First-principles data

formula & symmetry & case & functional & remark & result & measured \\
\hline
marcasite-type FeSe2 & Pnnm & +2% biaxial strain in the (010) plane, other dimensions held & WC & without LO-TO splitting & highest Γ-point phonon frequency 302 cm-1 & - \\
ZrTaBa2O6 & #123 & - & MACE-MPA-0 (machine-learned potential) & - & lowest q = 0 optical phonon frequency ν_opt (minus sign if imaginary) 76.78 cm-1 & - \\
Ge3Sn & #115 & - & PET-MAD-S 1.6 (machine-learned potential) & - & V/N 26.0 Å3/atom & - \\
platinum monogermanide & #216 & - & DFT-LDA & - & ΔH_f -0.12 eV/atom & PtGe (Pnma): formation enthalpy = -91 kJ/mol (by direct synthesis calorimetry) \\
In2Ga2SSe3 & P3m1 & -1% biaxial strain in the (0001) plane & r2SCAN+D3(BJ) & - & theoretical lowest direct bandgap 1.047 eV & - \\
AlB4N4P & #8 & - & DFT-LDA & - & V/N 11.2 Å3/atom & - \\
LuYSe2F2 & #166 & - & DFT (PBEsol) & - & theoretical lowest direct bandgap 2.692 eV & - \\
InTlK2 & #216 & - & MS2 & - & theoretical E_g 0.00 eV & - \\
Cu2NI & P-4m2 & - & DFT (PBE) & - & V/N 20.1 Å3/atom & - \\
Bi3Ta3Te4Se2 & P3m1 & - & PBE+D3(BJ) & - & DOS near E_F (about ±0.4 eV) 0.351 states/eV per atom & - \\
TiSi & Cmmm & +1.5% biaxial strain in the (001) plane & DFT (PBE) & - & DOS near E_F (about ±0.2 eV) 0.584 states/eV per atom; energy difference ΔE with respect to the unstrained lattice 4.043 meV/atom; avg. in-plane stress (+ = tension) 2.857 GPa & - \\
ReSSe & P-6m2 & - & PBE+D3(BJ) & without LO-TO splitting & highest Γ-point phonon frequency 343 cm-1 & - \\
InGaAl2AsSb3 & Pm & - & r2SCAN meta-GGA & - & minimum first-shell coordination distance d_min of As 2.507 Å; maximum first-shell As–neighbour separation r_max 2.565 Å & - \\
Hg4SeTe3 & #215 & -3.6% uniaxial strain along [111] & Stillinger-Weber (force field) & - & lowest q = 0 optical phonon frequency ν_opt (minus sign if imaginary) 51.95 cm-1 & - \\
LiInO & #123 & at 2.5 GPa & DFT (PBEsol) & without LO-TO splitting & highest Γ-point phonon frequency 373 cm-1 & - \\
Ba2FeTaO6 & P4/mmm & - & DFT-LDA & not the ground state; doubtful: it includes the strain energy of another functional's geometry & ΔH_f -2.93 eV/atom & - \\